First-principles data

Crystal	Space group	Case	Theory	Remark	Cell volume per atom [A^3/atom]	experiment
SrNiMn2	R3m, no. 160	-	GGA-PBEsol	not the ground state	19	-
CuAg	P6/mmm, no. 191	-	optB86b-vdW	-	17	-
Mg2NiN2	C2/m	+1.5% biaxial strain in the (001) plane	vdW-DF-cx	doubtful: it relaxed to a cell whose proportions differ from the given one's by over 8%	12	-
LiYCl4	C2/m, no. 12	-	PET-MAD-S 1.6+D3(BJ) (machine-learned potential)	-	25	-
NaCd2GaSe4	Pmn2_1, no. 31	-	GGA-PBEsol	-	28	-
InGa4As2P3	R3m, no. 160	-	DFT-LDA	-	22	-
Ag4SnSb	P4/mmm	+1% biaxial strain in the (110) plane	DFT-LDA	-	19	-
Ba2AlTaO6	Fm-3m, no. 225	-	SCAN+rVV10	-	13	-
Rh2PdZn3	P4/mmm, no. 123	8 GPa	r²SCAN+D3(BJ)-ATM	-	13	-
Nb4VCrC2N4	Cm, no. 8	-	GGA-PBEsol	-	10	-
NiPt3Au4	R-3m, no. 166	-	r2SCAN meta-GGA	-	16	-
B3N2As	P3m1, no. 156	2 GPa	PET-OMAD-S (machine-learned potential)	-	8	-
Zn2TiO4	Imma	-	GGA-PBEsol	-	11	Zn2TiO4 (P4322): volume = 10.81 Å³/atom (diffraction)
KAgPo	P4/nmm, no. 129	-	r2SCAN meta-GGA	-	33	-
NbPd2	Immm, no. 71	-	r2SCAN meta-GGA	-	16	-
TaSe2	P-6m2	-3% biaxial strain in the (0001) plane	HSE06+D3(BJ)	-	19	unstrained TaSe2 (P63/mmc): volume = 21.67 Å³/atom (diffraction)
Ba2LaRuO6	P-1, no. 2	-	PET-OMat-S (machine-learned potential)	not the ground state	16	volume = 15.59 Å³/atom (diffraction)
Ta2ZrC3	Immm, no. 71	-	GGA-PBEsol	-	11	-
Ta2TiSi2C5	P3m1, no. 156	-	OFR2	-	12	-
VZr2S6	P-31m, no. 162	-	BEEF-vdW	-	23	-
ZrMoSeTe3	P3m1, no. 156	-	r²SCAN+rVV10	-	27	-
PbSnSSe	P2/m	-1% uniaxial strain along [100]	r²SCAN+rVV10	-	26	-
Si5C3	Amm2	at 16 GPa	GGA-PBEsol	-	11	-
PdInAu2Sn2	R3m	-	HSE06 hybrid DFT	-	23	-